First-principles data

NaCl₃ in R3̄m (+1% axial strain along [11̄00] at fixed cross-section) was studied in DSH, where its theoretical smallest direct gap equals 5.558 eV.
Within vdW-DF2, SiC₂N₄ in Pn3̄m is found to have a theoretical smallest direct gap of 3.676 eV.
Within TPSS, BiNbO₄ in P2/c is found to have a theoretical smallest direct gap of 2.292 eV. Experimentally, BiNbO4 (P-1) has a band gap of 3.36 eV (powder, diffuse reflectance).
Sr2FeCuO4 in C2/m (at 4.5 GPa) was studied in PBE0, where its theoretical smallest direct gap equals 3.308 eV and its maximum spin magnetic moment on a single atom equals 2.631 μ_B.